First-principles data

formula & space group & method & calculated band-gap energy [eV] & measured \\
\hline
CdCaO2 & P-4m2 & r2SCAN & 1.77 & Cd0.5Ca0.5O (alloy, Fm-3m): optical gap = 2.83 eV \\